Simulation summary

VTe2, sheet, two layers, parallel, Te over V | LDA (VWN) | mean density of states in a window of roughly ±0.2 eV centred on EF 0.898 states/eV per atom | DOS spin polarization near EF -2.34 % | highest spin moment of any atom 0.108 μB
ThGeTe (#139) | SevenNet-0 (machine-learned potential) | formation energy per atom -1.03 eV per atom
Fe2CoRhN (#123), 1 + 1 superlattice | GGA-PBEsol (remark: doubtful: it includes the strain energy of another functional's geometry) | formation energy per atom -0.03 eV per atom
Pb2CSi (#115) | r²SCAN | V/N 24.2 Å³ per atom
TaWN (#166), 4 + 4 superlattice | LDA | V/N 12.3 Å³ per atom
InGaS2, 2D sheet | PBE+D3 (remark: doubtful: it includes the strain energy of another functional's geometry) | formation energy per atom -0.58 eV per atom
CdZnSSe (#156) | LDA | V/N 23.0 Å³ per atom
Sb2SSeTe, sheet | PBE+D3(BJ) (remark: doubtful) | electron affinity 4.89 eV
NbWMo2C2Si2 (#156), 2 + 2 superlattice | GGA-PBEsol | formation energy per atom -0.19 eV per atom
Pt2STe, sheet, two layers, parallel, S over Pt | LDA (remark: doubtful) | electron work function 4.82 eV
Hf3Ta3Ti2 (#51), 2 + 2 superlattice | rSCAN | calculated band gap 0.00 eV
MnCrNi2As2 (#6), 2 + 2 superlattice | PET-OMat-S (machine-learned potential) | V/N 13.4 Å³ per atom
Bi2Se2Te, 2D sheet, two layers, turned 180°, Se over Te | r²SCAN | calculated smallest valence-to-conduction band gap at the same k-point 1.157 eV
Bi2SeTe2, 2D sheet, two layers, turned 180°, Te over Te | PBE+D3(BJ) | electron affinity 4.47 eV
PdNiGeSi (#6) | r²SCAN | mean density of states in a window of roughly ±0.4 eV centred on EF 0.259 states/eV per atom
WMoSe2S2 (#156) | AM05 | calculated band gap 0.82 eV [lab value: WMoSe2S2 (alloy, P63/mmc): optical gap = 1.74 eV (nanostructure, UV-Vis absorbance)]